HfZrNbN<sub>3</sub> (space group I4mm)
functional: SevenNet-l3i5 (machine-learned potential)
B<sub>0</sub>: 270 GPa

SrZrO<sub>2</sub>I<sub>2</sub> (space group P4mm)
functional: SevenNet-0+D3(BJ) (machine-learned potential)
B<sub>0</sub>: 38 GPa

HgZn3S2Te2 (space group P3m1)
functional: Stillinger-Weber (force field)
B<sub>0</sub>: 80 GPa

Al<sub>4</sub>PN<sub>3</sub> (space group Cm)
functional: MACE-MPA-0 (machine-learned potential)
B<sub>0</sub>: 147 GPa

ScGaAlN<sub>3</sub> (space group Cmcm)
functional: SevenNet-l3i5 (machine-learned potential)
B<sub>0</sub>: 217 GPa

ReO3-type aluminum fluoride
functional: DFT (PBEsol)
B<sub>0</sub>: 130 GPa
experimental value: AlF3 (R-3c): bulk modulus = 53.06 GPa (powder, 295 K, diamond-anvil X-ray diffraction)

WGe (space group P-6m2)
functional: DFT (PBEsol)
B<sub>0</sub>: 215 GPa

face-centered cubic copper
functional: revPBE
B<sub>0</sub>: 135 GPa
experimental value: bulk modulus = 140 GPa (293 K, soft)